First-principles data

Task: estimate the HSE06+D3(BJ) result for C18H10Se4 [P-1].
Answer: calculated minimum direct energy gap 1.294 eV and hole conductivity effective mass (directional harmonic mean) 0.619 mₑ

Task: estimate the PBEsol+SOC result for the Np-Al compound NpAl$_{2}$ [Fd$\bar{3}$m].
Answer: mean density of states in a window of roughly ±0.2 eV centred on E$_{F}$ 1.899 states/eV per atom, maximum atom-resolved spin moment 3.340 μB and maximum on-site orbital magnetic moment (absolute value) 2.686 μB
Measurements on NpAl2 (Fd-3m) find an ordered moment of 1.5 μB (polycrystal, for Np, neutron diffraction).